DFT results

formula	space group	method	remark	result	experimental value
β-selenium dioxide	-	r²SCAN+rVV10	-	G-modulus 18 GPa; Young's modulus 45 GPa	-
HfNiYN$_{3}$	Pnma	r²SCAN	-	ΔH$_{f}$ -1.35 eV/atom	-
FeMn$_{3}$BaF$_{11}$	R3	HSE06	-	computed band-gap energy 3.09 eV	-
Be$_{3}$Bi$_{2}$Cl$_{12}$ (201)	Amm2	r²SCAN+rVV10	perhaps lowered by a distortion	γ$_{surf}$ 0.21 J/m²	-
Tb2O3	C2/c	r²SCAN	4f moments left out	magnetic moment 0.00 Bohr magnetons per atom	-
RbTlFeCrVO$_{9}$P	C2/m	r²SCAN+U	the magnetic order is undecided	maximum atomic magnetic moment μ$_{max}$ 3.88 μ_B; magnetisation μ$_{0M}$ 0.11 T; energy of the lowest non-ferromagnetic order relative to the ferromagnetic state -40 meV per magnetic atom	-
SnCa$_{3}$O$_{4}$	R3m	r²SCAN	-	magnetic moment 0.00 Bohr magnetons per atom	-
ZnMn2SiS5	Cmm2	r²SCAN+rVV10	-	ΔH$_{f}$ -0.95 eV/atom	-
Mn$_{6}$Mo$_{3}$TiGe$_{2}$	P3m1	r²SCAN	-	G-modulus 95 GPa; Young's modulus 235 GPa	-
Sc2Te3	R-3c	HSE06	-	computed band-gap energy 1.05 eV	-
CuBe4O5	Imma	r²SCAN+U	-	bulk modulus K 216 GPa	-
VRhS$_{4}$	C222$_{1}$	r²SCAN+rVV10	-	ΔH$_{f}$ -0.76 eV/atom	-
Ti$_{3}$O$_{5}$ (trititanium pentoxide)	Cm	r²SCAN+U	-	computed smallest direct gap 0.71 eV	Ti3O5 (C2/m): band gap 0.14 eV
RuCr$_{6}$	R$\bar{3}$	r²SCAN	-	mass density 7.45 g cm⁻³; decomposition energy ΔE$_{d}$ (compound minus competing phases) 67 meV/atom; cohesive energy (E$_{coh}$) 3.82 eV/atom; density of states at the Fermi level 0.33 per eV per atom	-
FeMnSe$_{2}$I	P2$_{1}$/m	r²SCAN+rVV10	-	ΔH$_{f}$ -0.57 eV/atom	-
Mn$_{3}$BeO$_{4}$	I$\bar{4}$2m	HSE06	-	ΔH$_{f}$ -2.10 eV/atom	-